Formula  Symmetry  System  Method  Remark  Highest phonon wavenumber at q = 0 (without LO–TO splitting) [cm⁻¹]  experiment
trigonal GaAlAsSb  No. 156  ε = +1.6% along [0001], all other strain components zero  DFT-PBE  without LO-TO splitting  306  -
CuSnO2  P4mm  -  DFT (LDA)  without LO-TO splitting  561  -
rhombohedral In3Ga2P3As2  No. 160  at a pressure of 1 GPa  SevenNet-0 (machine-learned potential)  without LO-TO splitting  326  -
hcp Sn  P63/mmc  -  DFT-PBE  without LO-TO splitting  90  Sn (β-Sn, I41/amd): highest zone-centre phonon = 126.6 cm⁻¹ (Γ5 mode, zero-pressure value of fit to pressure data, Raman spectroscopy)
Ga2AlP3  P3m1  +2% biaxial strain in the (0001) plane, other dimensions held  CHGNet 0.3.0 (machine-learned potential)  without LO-TO splitting  296  -
trigonal lead hafnium zirconium oxide (Pb3HfZr2O9)  No. 156  biaxially strained by +1.5% in the (0001) plane  DFT-PBEsol  without LO-TO splitting  759  -
hcp Nb  P63/mmc  -  SevenNet-0 (machine-learned potential)  without LO-TO splitting  170  -
SnHgSTe  Pmm2  -  PET-OMAD-S (machine-learned potential)  without LO-TO splitting  205  -
CaAuBi  F-43m  -  PBE+D3  without LO-TO splitting  172  -
HfWO4  P4/mmm  -  DFT-PBE  without LO-TO splitting  631  -
cubic vanadium ruthenium silicide (VRuSi)  No. 216  -  DFT-PBEsol  without LO-TO splitting  292  -
cubic yttrium phosphide (YP)  No. 225  -  PET-OMat-S (machine-learned potential)  without LO-TO splitting  220  -
Ca2HfNbO6  P4/mmm  -  MACE-MPA-0 (machine-learned potential)  without LO-TO splitting  737  -
HoNiSb  F-43m  -  MACE-MPA-0 (machine-learned potential)  without LO-TO splitting  175  -
rhombohedral InAlAsSb  No. 160  -  DFT-PBE  without LO-TO splitting  332  -
hexagonal indium beryllium arsenide (InBeAs)  No. 194  -  PET-MAD-S 1.6 (machine-learned potential)  without LO-TO splitting  588  -
3C-SiC  No. 216  -  PBE+D3(BJ)  without LO-TO splitting  795  highest zone-centre phonon = 797.5 cm⁻¹ (3C (zinc blende), 292 K, FTIR reflectance)
tetragonal cesium silver bismuth antimonide (Cs2AgBiSb2)  No. 115  -  PET-MAD-S 1.6 (machine-learned potential)  without LO-TO splitting  118  -
Sn3Si5  C2/c  -  GFN1-xTB (tight binding)  without LO-TO splitting  505  -
tetragonal ZrGeTe  No. 129  uniaxial [001] strain of +1.2%  PBE+D3(BJ)  without LO-TO splitting  241  -
cubic zirconium carbide (ZrC)  No. 225  at the lattice parameters of TaC  PET-OMAD-S (machine-learned potential)  without LO-TO splitting  567  -
Pb2SnGe  P-4m2  -  MACE-MPA-0 (machine-learned potential)  without LO-TO splitting  146  -
GeSi11  Pmm2  +2% uniaxial strain along [010]  MACE-MPA-0 (machine-learned potential)  without LO-TO splitting  415  -
tetragonal AlZrCN  No. 123  biaxially strained by -1.5% in the (001) plane  PET-OMAD-S (machine-learned potential)  without LO-TO splitting  587  -